DFT results

crystal & symmetry & case & method & remark & result & measured \\
\hline
hexagonal InSc$_{3}$ & - & - & PBE0 & - & total magnetic moment per atom 0.4 μB per atom & saturation moment per atom 0.05 μB \\
AuHf & #129 & - & DFT-PBE & - & mean atomic volume 20 Å³ per atom & - \\
CsCl-type IrLu & - & - & DFT-r2SCAN & - & ΔH$_{f}$ -1.0 eV per atom & formation enthalpy -171 kJ/mol, or -0.886 eV/atom (298 K, high temperature calorimetry) \\
CuMnO2 & C2/m & - & HSEsol & - & spin moment per Mn atom 3.28 μB & ordered moment 3.03 μB (for Mn, 4 K, neutron powder diffraction) \\
ZrTe$_{3}$O$_{8}$ & #206 & - & revPBE & - & unit-cell parameter a 11.872 Å & a = 11.308 Å (293 K, diffraction) \\
InTe & Fm-3m & - & PET-MAD, harmonic, on a structure that the potential relaxed and DFT didn't & without LO-TO splitting & maximum zone-center phonon frequency (no LO-TO splitting) 80 cm⁻¹ & - \\
Heusler AlHfNi$_{2}$ & #225 & - & optB86b-vdW & - & mean atomic volume 14 Å³ per atom & - \\
dimorphite (tetraarsenic trisulfide) & #62 & - & MS2 & - & ΔH$_{f}$ -0.1 eV per atom & - \\
NaBrO3 & P213 & - & vdW-DF2 & - & v$_{L}$ 4.20 km s⁻¹; transverse sound velocity 2.41 km s⁻¹; characteristic Debye temperature Θ 318 K & longitudinal speed of sound 3.945 km/s (cubic, single crystal, 300 K, Hill average of single-crystal constants, adiabatic, ultrasonic pulse), transverse speed of sound 2.236 km/s (cubic, single crystal, 300 K, Hill average of single-crystal constants, adiabatic, ultrasonic pulse), Debye temperature 247 K \\
spinel iron chromium sulfide & #227 & - & BLYP & - & total magnetic moment per atom 0.3 μB per atom & saturation moment per atom 0.214 μB (spinel) \\
defect chalcopyrite mercury thiogallate & - & at the r2SCAN geometry & B3LYP & - & theoretical minimum direct energy gap 2.92 eV & smallest direct gap 2.85 eV (single crystal, 300 K, approximate, onset of direct transitions, Schottky barrier photosensitivity spectrum) \\
antifluorite K2O & Fm-3m & - & B3LYP & - & theoretical minimum direct energy gap 3.83 eV & - \\
ZnGdCsTe$_{3}$ & #63 & - & r²SCAN+D3 & - & theoretical band gap E$_{g}$ 1.8 eV & band gap 2.13 eV (single crystal, single-crystal optical absorption) \\
cubic dysprosium oxide & - & - & r²SCAN0 & - & ΔH$_{f}$ -3.9 eV per atom & formation enthalpy -1863.1 kJ/mol (298 K) \\
Ga$_{3}$Ce$_{3}$Ge$_{2}$O$_{10}$S$_{3}$ & #190 & - & r²SCANh & - & spin moment per Ce atom 0.94 μB & - \\
rock-salt tantalum carbide & #225 & - & vdW-DF-cx & - & polycrystalline shear modulus G 228 GPa; isotropic modulus of elasticity E 560 GPa; isotropic Poisson's ratio 0.227; elastic constant C$_{11}$ 776 GPa; elastic constant C$_{12}$ 125 GPa; elastic constant C$_{13}$ 125 GPa & shear modulus 221 GPa, Young's modulus 550 GPa, Poisson's ratio 0.24 (face centered cubic), C11 550 GPa (B1, single crystal, neutron data), C12 150 GPa (B1, single crystal, neutron data) \\
Ta$_{5}$Ge$_{3}$ & #140 & - & rev-vdW-DF2 & - & ΔH$_{f}$ -0.4 eV per atom & - \\
PbVO$_{5}$SeF & #61 & at the r2SCAN geometry & HISS & - & theoretical minimum direct energy gap 4.55 eV & - \\
antifluorite magnesium stannide & #225 & - & SCAN & - & elastic constant C$_{33}$ 88.3 GPa; elastic constant C$_{44}$ 39.8 GPa; elastic constant C$_{66}$ 39.8 GPa & C44 36.6 GPa \\
Li2CdGeS4 & Pmn21 & on the r2SCAN structure & G₀W₀@r²SCAN & - & theoretical band gap E$_{g}$ 4.1 eV & band gap 3.1 eV \\
delafossite copper indium oxide & - & - & HSE06+D3 & - & unit-cell parameter a 3.273 Å; cell length c 17.288 Å & a = 3.292, c = 17.388 Å (delafossite) \\
TaYbBa$_{2}$O$_{6}$ & #225 & - & r²SCAN+rVV10 & - & mean atomic volume 15 Å³ per atom & volume 14.77 Å³/atom (diffraction) \\
half-Heusler NiMnSb & #216 & at the r2SCAN geometry & DFT-HSE06 & - & theoretical band gap E$_{g}$ 0.0 eV & band gap 0 eV (C1_b half-Heusler, metallic, no gap) \\
Nd3Ga3Ge2O10S3 & P-62c & - & r²SCAN+D4 & - & unit-cell parameter a 10.026 Å; cell length c 7.337 Å & a = 10.016, c = 7.337 Å (hexagonal, single crystal) \\